Simulation summary

- monoclinic BiAlS$_{3}$ (Pm): r2SCAN+rVV10 ΔE$_{f}$ -0.82 eV atom⁻¹
- wurtzite-stannite Cu$_{2}$HgSiS$_{4}$: HSE06 magnetic moment per atom 0.00 μB/atom
- trigonal ditungsten carbide (P$\bar{3}$1m): r2SCAN shear modulus of elasticity 176 GPa, Young's modulus 454 GPa; vs experiment: Young's modulus = 444 GPa (polycrystal, extrapolated to zero porosity from the density dependence)
- tetragonal HfBi$_{2}$ (I4/mmm): r2SCAN+rVV10 volume 28.1 A^3/atom